First-principles data

When the Ta2HfSi6 (001) surface in C222 (d_slab = 13.3 Å) is calculated with DFT-PBEsol, the average nearest-neighbor distance ⟨dNN⟩ is 2.578 angstrom, the film thickness measured between the outermost atomic centers is 11.21 angstrom and the min. internuclear distance is 2.549 angstrom.
When the PdAuSn8 (010) surface in C222 (d_slab = 17.4 Å) is calculated with DFT-PBE (remark: doubtful: it includes the strain energy of another functional's geometry), the γ_surf is 0.41 J m-2.
When the (11-20) surface of Cd2SeTe in R3m (9.1 Å film) is calculated with MACE-MPA-0+D3(BJ) (machine-learned potential), the γ_surf is 0.35 J m-2.
We ran DFT (LDA) on Ti3CN2 in P-3m1 (remark: doubtful: it includes the strain energy of another functional's geometry) and found that its formation energy from the elements is -1.76 eV per atom.
When the Ti2InC MAX phase (11-20) surface (d_slab = 4.7 Å) is calculated with DFT-PBE, the work function Φ is 3.69 eV.
When Cd10SeSTe8 in Pm is calculated with TPSS (remark: doubtful: it includes the strain energy of another functional's geometry), the formation energy from the elements is -0.41 eV per atom.
We ran rev-vdW-DF2 on a thin (010)-oriented layer of Ti2SiGe (thickness ≈ 7 Å, indices referred to the ordered cell, Pd substituted for the outermost Ge) and found that its work function Φ is 4.30 eV.
We ran PW91 on TeSe2 in P1 (remark: doubtful: the gap is so narrow that the bands may be crossed or inverted) and found that its theoretical band gap is 0.09 eV.
When a two-dimensional crystal of WMoS4 in Cm (layer count 2) is calculated with PBE+D3(BJ), the cleavage energy Ecl is 0.56 J m-2.
Experiment gives Sb2Se3 (Pnma) a = 11.741, b = 3.962, c = 11.585 Å (orthorhombic, 40 K, Pnma setting, powder XRD, on the paper's own axes). We ran PBE+D3(BJ) on Sb2Se3 in Pnma and found that its lattice constant a is 11.68 angstrom, its b-axis length is 3.989 angstrom and its unit-cell edge length c is 11.31 angstrom.
When the CdCuGe (010) surface in Ima2 (d_slab = 6.3 Å) is calculated with DFT-PBEsol, the electronic density of states near the Fermi level (within about 0.2 eV) is 0.362 states/eV per atom.
We ran DFT-PBEsol on the FeCoNi (010) surface in Imm2 (d_slab = 3.5 Å) and found that its γ_surf is 2.81 J m-2.
We ran DFT-r2SCAN on the Pt2NiCd (010) surface in C2/m (d_slab = 4.1 Å) (remark: doubtful: it includes the strain energy of another functional's geometry) and found that its γ_surf is 1.76 J m-2.
Experimentally, Ti2O3 (R-3c) has a = 5.155, c = 13.61 Å (corundum) and a density of 4.6 g/cm³ (trigonal). When Ti2O3 in R-3c is calculated with DFT (LDA), the lattice constant a is 4.999 angstrom, the unit-cell edge length c is 13.78 angstrom, the mass density is 4.804 g/cm³, the average nearest-neighbor distance ⟨dNN⟩ is 1.982 angstrom and the min. internuclear distance is 1.982 angstrom.
When ZrGeSi4O12 in C222 is calculated with DFT-r2SCAN, the formation energy from the elements is -2.84 eV per atom.
When PtSn4 in Ccce is calculated with DFT (LDA) (remark: doubtful: it includes the strain energy of another functional's geometry), the formation energy from the elements is -0.31 eV per atom.
When a tungsten substitutional on hafnium (site 1 of 2) in Hf4ZrC5 in R-3m (with 25% tungsten) is calculated with WC, the electronic density of states near the Fermi level (within about 0.4 eV) is 0.221 states/eV per atom.
When Ga5AlPN2As3 in Pm is calculated with PET-MAD-S 1.6 (machine-learned potential), the formation energy from the elements is -0.29 eV per atom.
In experiments on BN (cubic, F-43m), the electron affinity is -0.3 eV. We ran HSE06@PBE on a two-dimensional crystal of BN in P-6m2 (layer count 2) (remark: doubtful) and found that its conduction band minimum below the vacuum level is 0.96 eV.
We ran DFT-PBE on LaCeO2Te in I4mm and found that its net magnetization is 0.20 Bohr magnetons per atom.
We ran DFT-PBE on I substituting for Se in rock-salt LaSe in Fm-3m (1 in 16) and found that its electronic density of states near the Fermi level (within about 0.4 eV) is 0.643 states/eV per atom.
We ran DFT-PBE on Al3GaN4 in P63mc and found that its energy of mixing ΔE_mix (reference states: GaN and AlN, both in space group P63mc) is 3.268 meV/atom.
When the (110) surface of AlN in F-43m (4.7 Å film) is calculated with DFT-r2SCAN, the average nearest-neighbor distance ⟨dNN⟩ is 1.816 angstrom, the film thickness measured between the outermost atomic centers is 3.074 angstrom and the min. internuclear distance is 1.783 angstrom.
We ran PBE+D3 on CdAuP3 in C2/m (remark: doubtful: it includes the strain energy of another functional's geometry) and found that its formation energy from the elements is -0.10 eV per atom.